First-principles data

Within r2SCAN+rVV10, MgGa(HAsO4)(AsO4)·2H2O (10-1) (space group P2_1) is found to have a surface energy of 0.89 J/m².
ErRh3Ge7 (space group R-3c) was studied in r²SCAN (remark: 4f levels left out), where its theoretical band gap equals 0.00 eV.
Within r²SCAN, Re2C (space group P6_3/mmc) is found to have a formation energy of -0.09 eV per atom.
Mn5Fe2 (space group C2/c) was studied in r²SCAN, where its shear modulus equals 39 GPa and its Young's modulus equals 103 GPa.
Within HSE06+D3, Y2CI2 (space group R-3m) is found to have a volume of 25.5 Å³ per atom.
Within HSE06, V2WO8 (space group Cm) is found to have a theoretical band gap of 2.68 eV.
Within r²SCAN, Bi7Al8W(BO3)16 (11-1) (space group C2) is found to have a surface energy of 0.93 J/m².
Within a hybrid's calculation of manganese's light (HSE06 ΔSCF on r2SCAN+U's structure, scaled to measurement), MgCd4S5 (space group I-4) (ion: Mn2+, site: Cd) is found to have an energy of Mn²⁺'s emission of 2.2 eV.
Cobalt in an interstitial position (Co_i) in Zr15N16 (space group P-1) was studied in r²SCAN, where its binding energy of one added Co atom equals -0.88 eV, its volume that one added Co atom takes up equals -0.4 Å³ and its change of the cell's net moment with one Co atom added equals 2.29 μB.
Within r2SCAN, of the electrons alone, at long wavelengths, Ca2Zr3O8 (space group C2/m) is found to have a birefringence of 0.212 and a refractive index of 1.931.
Within a search for surface states (r2SCAN), MgTiN2 (space group R-3m) (face: (1 0 4), atoms: as cut) is found to have a theoretical part of the gap that surface states fill of 0.04 eV, a theoretical reach of filled surface states into the gap of 0.04 eV and a theoretical reach of empty surface states into the gap of 0.00 eV.
Within r²SCAN, Zr3CuN (space group Cmcm) is found to have an energy of the cheapest swap of two unlike atoms of 3.57 eV.
Dy3NSe3 (space group Pnma) was studied in r2SCAN+rVV10, where its density equals 7.67 g/cm³ and its energy above competing phases equals -3 meV/atom.
Ti3AlC2 MAX phase was studied in LDA, where its volume equals 12.1 Å³ per atom.
ZrCu (space group Cm) was studied in r²SCAN (remark: the magnetic order is undecided), where its net magnetic moment equals 0.05 μB per atom.
Ba2MgAsP (space group C2/m) was studied in r²SCAN, where its volume equals 31.1 Å³ per atom.
Within r²SCAN, rock-salt LaO is found to have a bulk modulus of 135 GPa.
Within r²SCAN, Ca2TiRuO6 (space group P21/c) is found to have a volume of 11.2 Å³ per atom.
BiScTeO6 (0001) (space group P-31c) (against: Si) was studied in band alignment (HSE06, as a correction to r2SCAN+rVV10), where its barrier for electrons from silicon by HSE06 equals 1.82 eV, its barrier for holes from silicon by HSE06 equals 0.54 eV and its limiting barrier from silicon by HSE06 equals 0.54 eV.
Within G₀W₀@r2SCAN, with the vacuum from r2SCAN, Ba6SrZr(BO3)6 (11-20) (space group R-3) is found to have an electron affinity by G0W0 of -1.49 eV and an ionisation energy by G0W0 at the most stable face of 5.52 eV.
Within r²SCAN, palmierite-type Sr3V2O8 is found to have a density of 4.48 g/cm³ and a cohesive energy of 6.01 eV/atom.
Within HSE06, as a correction to r2SCAN, the (010) surface of LiGaSe2 (space group Pna21) (atoms: as cut, against: ZnSe) is found to have an ionisation energy by HSE06 of 6.06 eV and an electron affinity by HSE06 of 2.85 eV.
Within r²SCAN, a dilute Rh dopant in Ta4C2N (space group R-3m) is found to have a heat of solution of Rh of 1.38 eV, a heat of solution of Rh at saturation of 2.03 eV and a change of volume by one atom of Rh of -2.5 Å³.
hexagonal perovskite Ba5Ta4O15 (0001) was studied in band alignment in G0W0 (on r2SCAN's bands), where its ionisation energy by G0W0 at the most stable face equals 6.22 eV and its electron affinity by G0W0 equals 1.15 eV.